* aluminium telluride (I4₁md, no. 109): mBJ hole conductivity effective mass (directional harmonic mean) 0.534 mₑ
* Cd₂S₂SeTeZn₂ (P-4, no. 81), superlattice with 2/2 periodicity: DFT-PBEsol hole conductivity effective mass (directional harmonic mean) 0.251 mₑ, median photon energy of the optical transitions 4.898 eV
* Br₆Rb₂Zr (Fm-3m, no. 225): DFT-HSE06 (remark: doubtful) hole conductivity effective mass (directional harmonic mean) 1.321 mₑ
* InBr (Fm-3m): DFT-r2SCAN hole conductivity effective mass (directional harmonic mean) 0.244 mₑ
* CdInNaS₃ (Cm, no. 8): DFT-PBEsol (remark: doubtful) hole conductivity effective mass (directional harmonic mean) 1.419 mₑ
* yttrium sulfide fluoride (C2/m, no. 12): DFT-PBEsol (remark: doubtful) hole conductivity effective mass (directional harmonic mean) 1.044 mₑ
* F₂SSc₂Se (P4mm, no. 99), superlattice with 1/1 periodicity: WC hole conductivity effective mass (directional harmonic mean) 0.478 mₑ
* chalcopyrite MgSiAs2 (I-42d): DFT-PBEsol hole conductivity effective mass (directional harmonic mean) 0.220 mₑ
* indium niobate (Cmcm, no. 63): DFT-r2SCAN hole conductivity effective mass (directional harmonic mean) 1.381 mₑ
* NaLiSc2S4 (P3m1), 3 + 3 superlattice: DFT-PBEsol hole conductivity effective mass (directional harmonic mean) 0.493 mₑ, median photon energy of the optical transitions 4.894 eV
* BeMg₂SSe₂ (Imm2, no. 44): DFT-HSE06 hole conductivity effective mass (directional harmonic mean) 0.552 mₑ
* delafossite cuprous aluminate (R-3m, no. 166): AM05 (remark: doubtful) hole conductivity effective mass (directional harmonic mean) 2.370 mₑ; vs experimental value: hole mass = 0.6 m_e (delafossite 3R, single crystal, in the basal plane, 300 K, ARPES)
* MgZnPN3 (Cm), 1 + 1 superlattice: mBJ hole conductivity effective mass (directional harmonic mean) 1.108 mₑ
* LaGdTa2O8 (P2), 1 + 1 superlattice: DFT-PBEsol hole conductivity effective mass (directional harmonic mean) 1.984 mₑ, largest local magnetic moment (spin contribution) 6.785 μ_B
* Br₄H₂LuSc (P-3m1, no. 164), superlattice with 2/2 periodicity: rev-vdW-DF2 hole conductivity effective mass (directional harmonic mean) 1.989 mₑ
* CdHgC2N4 (R-3m), 1 + 1 superlattice: DFT (LDA) (remark: doubtful) hole conductivity effective mass (directional harmonic mean) 0.736 mₑ
* Pt₃Rb₂Se₄ (Fmmm, no. 69): optB88-vdW hole conductivity effective mass (directional harmonic mean) 0.580 mₑ
* Ge₂Pt₂SeTe (P2₁, no. 4), superlattice with 2/2 periodicity: TASK hole conductivity effective mass (directional harmonic mean) 0.211 mₑ
* Li3AgH4S4 (P2): HSEsol hole conductivity effective mass (directional harmonic mean) 0.956 mₑ
* H₂In₂SSe (P1, no. 1), superlattice with 1/1 periodicity: MS0 hole conductivity effective mass (directional harmonic mean) 2.897 mₑ
* MgSb₂Si (I-42d, no. 122): TPSS hole conductivity effective mass (directional harmonic mean) 0.180 mₑ
* ClH₂I₃Y₂ (P3m1, no. 156): r²SCAN+D3(BJ) hole conductivity effective mass (directional harmonic mean) 1.187 mₑ
* CsKN₄NbV (Pmm2, no. 25), superlattice with 2/2 periodicity: DFT-r2SCAN (remark: doubtful) hole conductivity effective mass (directional harmonic mean) 0.376 mₑ
* delafossite silver aluminum oxide (R-3m, no. 166): r²SCAN+D3(BJ) (remark: doubtful) hole conductivity effective mass (directional harmonic mean) 1.128 mₑ